DFT results

## Li2B2S5 [Cmcm]
r²SCAN+rVV10 with independent particles and HSE06's gap results
electronic permittivity by independent particles: 4.35
Abbe number: 17.6
spread of the onset of absorption between polarisations: 0.07 eV
absorption coefficient at 589 nm: 0.00 per μm

## AgBrCl6 [R-3]
r²SCAN+rVV10 results
net moment: 0.00 μB per atom

## Yb₂Ge [Fm-3m, #225]
PBEsol, at 300 K with vibrations results
volume at 300 K with vibrations by PBEsol: 28.17 Å³ per atom
experiment: Yb2Ge (Pnma): volume 27.43 Å³/atom (diffraction)

## ScNbIr₂Bi₂ [I-42d, #122]
r²SCAN+rVV10 results
density-of-states mass of the electrons: 0.93 mₑ
electron mass in the lightest direction: 0.39 mₑ
electron mass in the heaviest direction: 1.38 mₑ
electrons' distance to the next band at their edge: 0.19 eV
density-of-states mass of the holes: 3.14 mₑ
hole mass in the lightest direction: 0.95 mₑ

## Ca₃Pt₄In₄ [I-43m, #217]
r²SCAN results
net moment: 0.00 μB per atom

## GaTeCl [Pnnm, #58]
r²SCAN+D4 results
static permittivity: 8.6

## HfTi2Ru3 [P4/mmm]
r²SCAN results
resistivity at 300 K of a square wire 8 nm wide in r2SCAN: 28.8 μΩ cm

## Sb(TeO₃)F [P2₁, #4]
r²SCAN+D4 results
volume: 15.4 Å³ per atom

## Ra2CaBr6 [P-62m]
r²SCAN+rVV10 results
energy of formation: -2.42 eV per atom

## Ba₄SnS₅ [I4/mmm, #139]
a calculation of effective masses (r²SCAN on HSE06's structure, without spin-orbit coupling) results
mean hole mass: 0.30 mₑ
density-of-states mass of the electrons: 0.94 mₑ
electron mass in the lightest direction: 0.17 mₑ
electrons' distance to the next band at their edge: 0.94 eV
density-of-states mass of the holes: 1.02 mₑ
hole mass in the lightest direction: 0.20 mₑ

## CaSO₄ [Cmcm, #63]
r²SCAN results
remark: without LO-TO splitting
top optical phonon: 1244 cm⁻¹
experiment: highest zone-centre phonon 1160 cm⁻¹ (Raman)

## YOCl [R-3m]
HSE06 results
calculated band gap: 5.78 eV

## Na2PbCl6 [P312]
r²SCAN+rVV10 results
volume: 26.3 Å³ per atom

## TlInSe₂ [P6₃/mmc, #194], temperature: 600, carriers: electrons, doping: 19
phonons at Γ and the response to a field (r²SCAN+rVV10) results
static permittivity, as AMSET was given it: 31.0
polar phonon's effective energy: 19 meV

## Ni₃HgN [Pm-3m, #221]
r²SCAN results
density: 11.51 g/cm³
energy above competing phases: -18 meV/atom
cohesive energy: 3.87 eV/atom
states at Fermi level: 0.49 per eV per atom

## beta-AgIO₃
r²SCAN+D4 results
net moment: 0.00 μB per atom